Computed values

NbW2IrO8 (Cmmm), +1.12% shear strain between [100] and [010]
functional: DFT (PBE)
remark: doubtful
DOS within ~0.4 eV of EF: 0.486 states/eV per atom

FeSbO₄ (F222), biaxially strained by +2.4% in the (100) plane
functional: DFT (PBE)
calculated VBM–CBM gap: 1.38 eV

SnVS₄ (P-3m1), uniaxial strain ε = -0.5% along [1-100]
functional: optB88-vdW
calculated VBM–CBM gap: 0.00 eV

wurtzite BP
functional: DFT (PBEsol)
Hill-averaged shear modulus GH: 164.0 GPa
Young's modulus (Voigt–Reuss–Hill average): 372.2 GPa
single-crystal elastic constant C11: 413.1 GPa
single-crystal elastic constant C12: 63.04 GPa
single-crystal elastic constant C13: 27.57 GPa
measured: BP (F-43m): shear modulus 157 GPa (polycrystal, derived from nanoindentation modulus and X-ray bulk modulus), Young's modulus 362 GPa (polycrystal, nanoindentation)

BaSrHfTiO6 (P4/mmm)
functional: hybrid DFT (HSE06)
calculated VBM–CBM gap: 3.95 eV

MgO
functional: DFT (r2SCAN)
cell length a: 4.195 Å
density: 3.627 g/cm3
⟨dNN⟩: 2.097 Å
measured: a = 4.2 Å (rock salt, powder XRD), density 3.584 g/cm³ (X-ray diffraction)

SnGaY (P-62m)
functional: WC
remark: doubtful: it includes the strain energy of another functional's geometry
formation energy from the elements: -0.60 eV per atom

natroxalate (NaCO₂)
functional: DFT (LDA)
CBM effective mass: 2.87 mₑ

ordered InGa₀.₅Al₀.₅O₃ (R3)
functional: DFT (PBE)
formation energy from the elements: -1.95 eV per atom

CoAg (Pmmn), lattice fixed to that of AgAl
functional: DFT (PBE)
lowest q = 0 optical phonon frequency ν_opt (minus sign if imaginary): -96.78 cm-1

TiO2 (P42/mnm), on the lattice of SnO2
functional: revTPSS
remark: doubtful
CBM effective mass: 1.07 mₑ
measured: unstrained TiO2 (anatase, I41/amd): electron mass 1 m_e (single crystal)

Ga4Se3S (P3m1)
functional: DFT (LDA)
volume: 22.9 A^3/atom